Calculated properties

Compound  Symmetry  System  Method  Result  measured
CaZnOS  P6$_{3}$mc  -1.5% axial strain in the [11$\bar{2}$0] direction  DFT-r2SCAN  calculated bandgap 3.36 eV  unstrained CaZnOS (P63mc): band gap = 3.7 eV (experimental value quoted from Sambrook et al. 2007)
kotulskite (PdTe)  P63/mmc  -0.75% uniaxial strain along [0001]  DFT-PBEsol  V/N 21.0 Å3/atom  unstrained PdTe (P63/mmc): volume = 21.17 Å³/atom (diffraction)
InGa$_{2}$AlSbAs$_{3}$  Amm2  -  DFT-r2SCAN  Γ-point frequency of the computational cell's topmost phonon branch 323.6 cm⁻¹; alloy formation enthalpy from the Amm2 parent compounds InGa$_{2}$AlSb$_{4}$ and InGa$_{2}$AlAs$_{4}$ 46.83 meV atom⁻¹  -
Sr3Cu2Mg2P4  P-3m1  -  DFT-HSE06  V/N 21.9 Å3/atom  -